Computed values

With HSE06 hybrid DFT, we obtain for CuNbO₃ (Cmcm, #63) a computed electronic band gap of 1.31 eV. Measurements on CuNbO3 (monoclinic, C2/m) find a band gap of 2.0 eV. Calculations on wurtzite CdS with HSE06 hybrid DFT yield a computed lowest direct bandgap of 2.18 eV, a computed SOC-corrected band gap of 2.16 eV, a mass per unit volume of 4.70 g/cc and a ΔE vs. competing phases of -432 meV/atom. In the lab, CdS (P63mc) shows a band gap of 2.42 eV, a band gap of 2.42 eV (wurtzite, at Γ) and a density of 4.84 g/cm³ (wurtzite). Calculations on Zr₅Sn₃P (P6₃/mcm, #193) with r2SCAN meta-GGA yield a ΔEf of -0.93 eV per atom. Calculations on LiSn₃Te₄ (Cmmm, #65) with r2SCAN+rVV10 yield a volume per atom of 29.6 Å³/atom. With r2SCAN meta-GGA, we obtain for Fe2Co3Ge (Immm) a mass per unit volume of 8.62 g/cc, a ΔE vs. competing phases of 4 meV/atom, an E_coh of 4.77 eV per atom and a D(EF) of 0.19 per eV per atom. Calculations on YPdGa₅ (P4/mmm, #123) with r2SCAN meta-GGA yield a ΔEf of -0.53 eV per atom. With r2SCAN+U, we obtain for BaNiTeO6 (P312) a mass per unit volume of 5.40 g/cc and a ΔE vs. competing phases of 14 meV/atom. With r2SCAN meta-GGA, we obtain for KLi₃SiO₄ (I4/m, #87) a volume per atom of 10.8 Å³/atom.